{"formula": "tetragonal ordered Mg1.5Cd1.5Sb2", "sg": "P-42m, no. 111", "xc": "DFT-PBEsol", "lowest optical phonon at the zone centre (negative if imaginary) [cm⁻¹]": -41.20}
{"formula": "CaCl2-type calcium dibromide", "case": "under uniaxial strain of +0.5% in the [010] direction", "xc": "HSE06@PBE", "computed band gap [eV]": 5.95}
{"formula": "orthorhombic GeSi2N4", "sg": "Imma, no. 74", "case": "under uniaxial strain of +2.4% in the [100] direction", "xc": "PBE+D3", "computed smallest direct gap [eV]": 1.718}
{"formula": "PtTe2 (platinum ditelluride)", "case": "free-standing 2D crystal, uniaxially strained by +2.25% along a shortest lattice vector, transverse dimensions unchanged", "xc": "DFT-r2SCAN", "hole mass (harmonic mean over directions) [m_e]": 0.468, "energy relative to the unstrained cell [meV/atom]": 4.813, "uniaxial stress, positive in tension [N/m]": 1.642}
{"formula": "rhombohedral SnTiC2", "sg": "R-3m, no. 166", "xc": "DFT-PBEsol", "volume [Å³ per atom]": 11.6}
{"formula": "tetragonal Mg2PbPBr3", "sg": "P4/mmm, no. 123", "xc": "DFT-PBE", "volume [Å³ per atom]": 28.0}
{"formula": "zincblende copper monochloride", "case": "+2% [001] uniaxial strain, lateral dimensions fixed", "observed": "unstrained CuCl (sphalerite, F-43m): band gap 3.4 eV (4.2 K, direct)", "xc": "PBE+D4", "computed band gap [eV]": 0.49}
{"formula": "hexagonal La2AgCuSi2", "sg": "P-6m2, no. 187", "xc": "DFT-PBEsol", "lattice constant a [Å]": 4.244, "lattice constant c [Å]": 8.401, "density [g/cm³]": 6.404, "mean distance to the nearest neighbour [Å]": 2.694, "shortest distance from Si to its first shell of neighbours [Å]": 2.450, "longest distance from Si to its first shell of neighbours [Å]": 2.450}
{"formula": "VMnAl2B2", "sg": "Amm2", "xc": "PET-OMat-S (machine-learned potential)", "shear modulus (Hill average) [GPa]": 133.2, "Young's modulus (Hill average) [GPa]": 313.2}
{"formula": "rhombohedral Al6WO12", "sg": "R-3, no. 148", "xc": "DFT-PBEsol", "remark": "without LO-TO splitting", "highest zone-center phonon [cm⁻¹]": 880}
{"formula": "orthorhombic Na4TiP2O9", "sg": "Cmme, no. 67", "case": "applied [010]–[100] shear of +2.25%", "xc": "PET-OMAD-S (machine-learned potential)", "energy relative to the unstrained cell [meV/atom]": 0.243, "shear stress [GPa]": 0.340}
{"formula": "ferroelectric lithium metaniobate", "observed": "a = 5.151, c = 13.874 Å (293 K, diffraction), density 4.64 g/cm³ (trigonal 3m, single crystal)", "xc": "DFT-PBE", "lattice constant a [Å]": 5.186, "lattice constant c [Å]": 14.00, "density [g/cm³]": 4.517, "mean distance to the nearest neighbour [Å]": 1.924, "shortest distance from Li to its first shell of neighbours [Å]": 2.081, "longest distance from Li to its first shell of neighbours [Å]": 2.264}
{"formula": "rhombohedral ScAl3O6", "sg": "R3, no. 146", "xc": "mBJ", "computed smallest direct gap [eV]": 6.636}
{"formula": "tetragonal KLaSn2O6", "sg": "I-42m, no. 121", "xc": "PBEsol+D3", "electron effective mass [electron masses]": 0.29}
{"formula": "monoclinic NaOH", "sg": "P21/m", "observed": "volume 10.98 Å³/atom (diffraction)", "xc": "SevenNet-0 (machine-learned potential)", "volume [Å³ per atom]": 11.3}
{"formula": "cubic Co (cobalt metal)", "sg": "Fd-3m, no. 227", "observed": "Co (Fm-3m): volume 11.17 Å³/atom (diffraction)", "xc": "DFT-PBEsol", "volume [Å³ per atom]": 10.9}
{"formula": "rhombohedral Hf2Zr2TiO10", "sg": "R-3m, no. 166", "xc": "DFT-r2SCAN", "computed smallest direct gap [eV]": 2.478}
{"formula": "monoclinic SnGe3S2Se2", "sg": "Pm, no. 6", "case": "biaxial ε_∥ = -1.6%, (001) plane", "xc": "rev-vdW-DF2", "volume [Å³ per atom]": 22.8}
{"formula": "tetragonal Pb2BiTaO6", "sg": "P4/mmm, no. 123", "case": "at 3 GPa", "xc": "DFT-PBE", "lattice constant a [Å]": 4.238, "lattice constant c [Å]": 8.506, "density [g/cm³]": 9.786, "mean distance to the nearest neighbour [Å]": 2.233, "shortest distance from Bi to its first shell of neighbours [Å]": 2.119, "longest distance from Bi to its first shell of neighbours [Å]": 2.319}
{"formula": "tetragonal LaNdCuO4", "sg": "I4mm, no. 107", "case": "under uniaxial strain of -1.6% in the [110] direction", "xc": "DFT-PBE", "mean transverse strain [%]": 0.450}
{"formula": "monoclinic Y2HfSiO7", "sg": "Cm, no. 8", "xc": "MACE-MPA-0 (machine-learned potential)", "remark": "without LO-TO splitting", "highest zone-center phonon [cm⁻¹]": 903}
{"formula": "monoclinic ordered W0.5Mo0.5Si2", "sg": "P2, no. 3", "case": "biaxial ε_∥ = -3%, (001) plane", "xc": "DFT-PBEsol", "mean in-plane stress, positive in tension [GPa]": -15.91}
{"formula": "tetragonal ordered Hf0.25Zr0.75O2", "sg": "P-4m2, no. 115", "case": "under uniaxial strain of +2.4% in the [001] direction", "xc": "DFT-PBEsol", "computed smallest direct gap [eV]": 4.128}
{"formula": "Na3NiP2O8", "sg": "C2/c", "xc": "PBE+U", "lattice constant a [Å]": 9.279, "lattice constant b [Å]": 5.175, "lattice constant c [Å]": 13.85, "β of the conventional cell [°]": 91.90}